We ran DFT-PBEsol on a Cu dopant on a Zn site (CuZn) in magnesium zinc oxide (Mg₃ZnO₄) in C2/m, monoclinic (sublattice concentration 1/4) and found that its total magnetization of the cell is 1 μ_B and its maximum atom-resolved spin moment is 0.592 μ_B.
We ran AM05 on a neutral H interstitial in Al in Fm-3m (27-atom cell, from the pure elements) (remark: doubtful: it includes the strain energy of another functional's geometry) and found that its defect formation energy is 0.7 eV.
When the GeNi₂Si (110) surface in Pmm2, orthorhombic (d_slab = 9.0 Å) is calculated with DFT (LDA) (remark: doubtful: it includes the strain energy of another functional's geometry), the surface energy is 1.1 J/m².
When a Bi dopant on a Si site (BiSi) in FeSi-type CoSi (sublattice concentration 1/16) is calculated with MACE-MPA-0 (machine-learned potential), the substitution energy is 4.3 eV.
We ran SCAN on Sn substituting for Hf in Hf2TaNbN4 in P-6m2 (1 in 8) and found that its density of electronic states g(E) within roughly 0.4 eV on either side of the Fermi level is 0.329 states/eV per atom.
We ran DFT-PBEsol on a neutral Ni vacancy (site 2 of 2) in CoNi3Si8 in Pmmm (24-atom cell) and found that its density of electronic states g(E) within roughly 0.4 eV on either side of the Fermi level is 0.253 states/eV per atom.
When a (010) slab of gold copper indium oxide (AuCuIn₂O₄) in C2/m, monoclinic (d_slab = 6.6 Å) is calculated with DFT-PBEsol, the computed minimum direct energy gap is 0.230 eV.
We ran PET-MAD-S 1.6 (machine-learned potential) on a Hg dopant on an Al site (HgAl) (next to 4 P) in Al₄AsP₃ in Amm2, orthorhombic (1-in-16 doping, with -1.2% equibiaxial strain parallel to (001)) and found that its substitution energy is 2.1 eV.
When Ta substituting for W in WMoSe3Te in P3m1 (1 in 4) is calculated with r²SCAN+D3(BJ), the cell parameter a is 3.383 Å, the lattice parameter c is 13.19 Å, the ⟨d⟩ from the doped site to its 6 NNs is 2.648 Å and the per-atom volume change ΔV/V0 is 0.682 %.
We ran HSE06@PBE on a two-dimensional crystal of 3R-MoSSe in R3m, rhombohedral (number of layers: 2) (remark: doubtful) and found that its IP is 4.6 eV.
We ran HSE06@PBE on SiGe2N4 in P21/m and found that its computed band gap Eg is 4.4 eV.
We ran PBE+U on a P dopant on an O site (PO) (next to 2 Ti) in orthorhombic perovskite BaO₃Ti (sublattice concentration 1/18) and found that its total magnetization of the cell is 1 μ_B and its maximum atom-resolved spin moment is 0.582 μ_B.
We ran DFT (LDA) on a neutral vanadium-on-Si antisite (9-fold site) in vanadium platinum silicide (VPt₂Si₃) in Pmc2₁, orthorhombic (24 atoms per supercell) and found that its density of electronic states g(E) within roughly 0.4 eV on either side of the Fermi level is 0.361 states/eV per atom.
When B20 FeSi is calculated with rev-vdW-DF2, the computed band gap Eg is 0.2 eV. As measured, FeSi (P213) has a band gap of 0.07 eV (cubic B20, single crystal, 10 K, infrared reflectivity with Kramers-Kronig analysis).
We ran DFT (r2SCAN) on a two-dimensional crystal of niobium bismuth chloride (NbBiCl) in P3m1, trigonal (number of layers: 2) (remark: doubtful) and found that its vacuum work function is 3.9 eV.
We ran DFT-PBE on ReMoSbS2 in Pm and found that its E_f is -0.4 eV per atom.
When the (110) surface of HfZrN2 in P4/mmm (11.3 Å film) is calculated with DFT-PBE, the density of electronic states g(E) within roughly 0.2 eV on either side of the Fermi level is 0.317 states/eV per atom.
When Ir₂GaPb intermetallic in P6̄m2, hexagonal is calculated with optB88-vdW (remark: doubtful), the density of electronic states g(E) within roughly 0.2 eV on either side of the Fermi level is 0.434 states/eV per atom.
When Fe₃CoNi₂ intermetallic in P4/mmm, tetragonal is calculated with DFT-PBEsol, the E_f is 0.0 eV per atom.
When Si substituting for I (site 4 of 4) in triclinic KIO3 in P1 (25% Si) is calculated with revTPSS, the total magnetization of the cell is 0.989 μ_B and the maximum atom-resolved spin moment is 0.141 μ_B.
When the PbSSnTe (112̄0) surface in R3m, rhombohedral (d_slab = 6.5 Å) is calculated with r²SCAN+rVV10, the electron affinity (EA) is 4.0 eV.
We ran DFT (r2SCAN) on the dhcp Co (0001) surface (d_slab = 9.9 Å) and found that its magnetic moment is 1.8 Bohr magnetons per atom.
When a two-dimensional crystal of BrPPbZr in Pmn2₁, orthorhombic (number of layers: 2) is calculated with PBE+D3(BJ), the vacuum work function is 4.2 eV.
When a (112̄0) slab of PtAuIn₄ intermetallic in R3̄m, rhombohedral (d_slab = 4.6 Å) is calculated with DFT (r2SCAN), the vacuum work function is 4.2 eV.
We ran r²SCAN+D3(BJ) on CdCl2-type Br₂Cd in R3̄m, rhombohedral and found that its cell parameter a is 3.989 Å, its lattice parameter c is 18.94 Å, its density ρ is 5.195 g/cm³, its average distance from each atom to its closest neighbor is 2.784 Å and its mean spacing of neighbouring layers is 6.313 Å. In experiments on it, a = 3.95 Å and the density is 5192 kg/m³ (298 K).
When a neutral O vacancy (site 1 of 2) in HfZrTi2O8 in I-4m2 (36-atom cell) is calculated with DFT-PBEsol, the maximum host-atom displacement is 0.213 Å.
When MgZnO2 in P3m1 is calculated with PET-OMat-S (machine-learned potential), the cell volume per atom is 12 Å³/atom.
We ran revPBE on an In dopant on a Ca site (InCa) in α-CaF₂ (sublattice concentration 1/8) (remark: doubtful) and found that its total magnetization of the cell is 1 μ_B and its maximum atom-resolved spin moment is 0.299 μ_B.
We ran PBE0@PBE on a sheet of Sb2Se3 in Pnma (2 layers) and found that its electron affinity (EA) is 3.8 eV. As measured, Sb2Se3 (Pnma) has an electron affinity of 4.15 eV.
When the (100) surface of ThCr2Si2-type BaPd2As2 in I4/mmm (9.0 Å film) is calculated with DFT (r2SCAN), the vacuum work function is 3.7 eV.
When a two-dimensional crystal of lead oxide (PbO) in Pmn2₁, orthorhombic (number of layers: 2) is calculated with DFT (LDA), the computed minimum direct energy gap is 2.119 eV. In the lab, bulk PbO (P4/nmm) shows a smallest direct gap of 2.84 eV (300 K, optical absorption).
We ran DFT (r2SCAN) on the C₃GeSn₄ (112̄0) surface in R3m, rhombohedral (d_slab = 3.8 Å) (remark: doubtful: it includes the strain energy of another functional's geometry) and found that its surface energy is 0.8 J/m².